Simulation summary

At the r2SCAN+D3(BJ) level, Cd6S5Se (P31m) shows a cell volume per atom of 26 Å3/atom.

According to r2SCAN, Na2AcYTeS3 (Pm) has a cell volume per atom of 27 Å3/atom.

At the r2SCAN+D3(BJ)-ATM level, Zr2Cu3Ga (R-3m) shows a cell volume per atom of 15 Å3/atom.

According to HSE06+D3(BJ), PtNO2F6 (Cmmm) (at 1 GPa) has a cell volume per atom of 13 Å3/atom.

According to r2SCAN, Na2Li2SnO4 (C2/m) has a cell volume per atom of 12 Å3/atom.

According to MACE-MPA-0 (machine-learned potential), HfZrSn (P4/nmm) has a cell volume per atom of 23 Å3/atom.

According to vdW-DF, full-Heusler NbFe2Al (Fm-3m) (-2% biaxial strain in the (110) plane) has a cell volume per atom of 13 Å3/atom.

At the PBEsol level, Sr6SnS8 (Fm-3m) shows a cell volume per atom of 28 Å3/atom.

At the HSE06+D3(BJ) level, TiSn2Te6 (P-31m) shows a cell volume per atom of 28 Å3/atom.

At the PBEsol level, InGaNAs (R3m) ((0001) in-plane biaxial strain of -2%) shows a cell volume per atom of 18 Å3/atom.

According to PBEsol, Na2AuCoO4 (Cm) (remark: doubtful: it relaxed to a cell whose proportions differ from the given one's by over 8%) has a cell volume per atom of 14 Å3/atom.

At the r2SCAN level, B20 PtAl (P213) (-0.8% biaxial strain in the (111) plane) shows a cell volume per atom of 14 Å3/atom.

According to r2SCAN, LaScGa2 (P4/mmm) (uniaxial [001] strain of -0.5%) has a cell volume per atom of 22 Å3/atom.

According to r2SCAN, BaSnF6 (R-3) has a cell volume per atom of 15 Å3/atom.

At the rev-vdW-DF2 level, Ti2Rh (I4/mmm) (uniaxial [001] strain of -3%) shows a cell volume per atom of 15 Å3/atom.

At the MS1 level, TiNbSi2As2 (P4mm) shows a cell volume per atom of 16 Å3/atom.

At the HSE06 level, cubic Fe3O4 (uniaxial [001] strain of -3%) shows a cell volume per atom of 11 Å3/atom. In experiments on unstrained Fe3O4 (Fd-3m), the volume is 10.53 Å³/atom (8 K, diffraction).

At the LDA level, InAl3N4 (Pmm2) shows a cell volume per atom of 11 Å3/atom.

According to r2SCAN, GaBNSb (P3m1) ((0001) in-plane biaxial strain of +1.2%) has a cell volume per atom of 15 Å3/atom.

According to MACE-MPA-0 (machine-learned potential), In3GaP2Sb2 (Cm) (P = 2 GPa) has a cell volume per atom of 28 Å3/atom.

At the SevenNet-l3i5 (machine-learned potential) level, α-Pt2Si (remark: doubtful) shows a cell volume per atom of 16 Å3/atom. Measurements on it find a volume of 15.49 Å³/atom (diffraction).

According to r2SCAN, MgHgZn2Se4 (R3m) has a cell volume per atom of 25 Å3/atom.

At the rVV10 level, N2IBrCl2 (P-1) shows a cell volume per atom of 29 Å3/atom.

According to AM05, BaBi2Al2O7 (R32) (-1.5% biaxial strain in the (0001) plane) has a cell volume per atom of 18 Å3/atom.